Relaxed structures from a DFT study of Pt on W's site in WO3 (P21/c)

They can include metastable forms and reference structures, such as a clean host or a free molecule. Learned potentials proposed many of the starting structures, and made any amorphous part.

A periodic cell (O48PtW15, charge +4, net moment 4 μB), relaxed in HSE06 with forces of up to 0.12 eV/Å left:
64
Lattice="0 -10.3897 0 10.5708 0 0.0118 5.0934 -5.1948 7.7434" pbc="T T T"
O 4.1 -1.615 0.029
O 10.448 -7.489 0.101
O 3.869 -6.806 0.09
O 9.198 -1.533 0.061
O 0.893 -8.124 0.176
O 2.404 -10.381 1.403
O 7.84 -5.396 1.472
O 5.115 -5.064 1.623
W 6.617 -4.103 1.57
O 5.066 -10.232 1.727
O 10.338 -10.193 1.66
W 6.537 -9.13 1.688
W 1.228 -3.977 1.696
O 7.806 -10.474 1.835
O 2.492 -5.27 1.847
O 10.347 -5.122 1.8
W 4.044 -1.472 1.887
O 8.098 -7.879 1.974
O 2.7 -2.63 2.027
Pt 11.803 -9.061 2.118
O 5.457 -7.61 2.112
O 10.672 -2.405 2.079
O 7.974 -2.805 2.18
O 5.411 -2.499 2.206
W 9.12 -11.832 2.257
W 3.934 -6.564 2.261
O 2.76 -7.899 2.378
W 9.206 -6.542 2.393
O 10.639 -7.6 2.649
O 3.667 -11.189 3.692
O 6.598 -4.39 3.676
O 11.788 -9.657 3.915
O 6.486 -9.29 3.852
O 4.04 -6.156 3.947
O 11.839 -3.983 3.861
O 9.165 -11.499 3.951
O 8.822 -6.1 4.02
O 5.029 -13.092 5.203
W 6.401 -3.844 5.302
W 3.757 -11.481 5.423
O 10.281 -7.852 5.48
O 12.962 -7.718 5.541
O 7.673 -13.02 5.605
W 6.475 -9.027 5.571
W 11.681 -8.935 5.614
W 11.808 -3.782 5.589
O 10.375 -13.059 5.692
O 4.995 -7.921 5.687
O 7.693 -7.728 5.711
O 13.144 -12.919 5.846
O 10.479 -5.262 5.914
O 5.184 -10.601 6.014
O 7.765 -10.399 5.989
O 13.12 -10.341 6.04
W 9.047 -6.308 6.023
O 13.1 -5.174 5.963
W 9.107 -11.634 6.14
O 10.452 -10.448 6.132
W 14.448 -6.403 6.113
O 5.251 -5.178 6.133
O 7.772 -5.098 6.186
O 11.69 -8.74 7.642
O 11.682 -14.116 7.718
O 6.371 -8.944 7.728

A periodic cell (O48PtW15, charge +4, net moment 4 μB), relaxed in DD-RSH-CAM with forces of up to 0.22 eV/Å left:
64
Lattice="0 -10.3897 0 10.5708 0 0.0118 5.0934 -5.1948 7.7434" pbc="T T T"
O 0.046 -7.503 0.028
O 1.258 -3.835 0.009
O 4.136 -1.539 0.029
O 0.971 -8.223 0.114
O 3.857 -6.722 0.077
O 9.191 -1.441 0.052
O 2.448 -10.362 1.459
O 7.856 -5.363 1.519
W 6.612 -4.114 1.566
O 10.362 -10.21 1.741
W 6.545 -9.148 1.7
O 5.137 -5.093 1.662
W 1.223 -3.993 1.712
O 5.121 -10.275 1.802
O 7.843 -10.436 1.909
O 8.083 -7.844 1.908
O 2.507 -5.225 1.91
O 10.357 -5.148 1.864
W 4.037 -1.482 1.874
O 2.66 -2.589 1.958
O 10.626 -2.428 2.031
Pt 11.816 -9.042 2.136
O 5.426 -7.646 2.062
O 7.922 -2.764 2.101
W 9.108 -11.846 2.248
O 5.357 -2.552 2.177
O 2.74 -7.855 2.326
W 3.949 -6.57 2.251
W 9.192 -6.554 2.412
O 10.602 -7.615 2.626
O 3.639 -11.249 3.68
O 6.625 -4.344 3.671
O 9.151 -11.604 3.945
O 11.838 -9.595 3.923
O 6.493 -9.193 3.878
O 4.058 -6.222 3.936
O 11.822 -3.896 3.882
O 8.766 -6.182 4.036
O 5.079 -13.05 5.198
W 6.407 -3.83 5.293
W 3.725 -11.486 5.405
O 10.334 -7.802 5.495
O 7.71 -13.066 5.638
W 6.473 -9.008 5.593
W 11.686 -8.916 5.616
O 12.999 -7.748 5.599
W 11.808 -3.76 5.603
O 5.037 -7.875 5.749
O 10.432 -13.011 5.771
O 7.738 -7.785 5.807
O 13.195 -12.961 5.885
O 7.695 -10.453 5.941
O 10.426 -5.215 5.862
O 13.069 -5.2 5.899
O 5.11 -10.561 5.975
O 13.054 -10.395 5.999
W 9.043 -6.293 6.023
W 9.08 -11.612 6.126
O 10.369 -10.397 6.053
W 14.44 -6.377 6.107
O 5.213 -5.135 6.082
O 7.734 -5.143 6.159
O 11.669 -8.819 7.632
O 11.691 -14.207 7.735
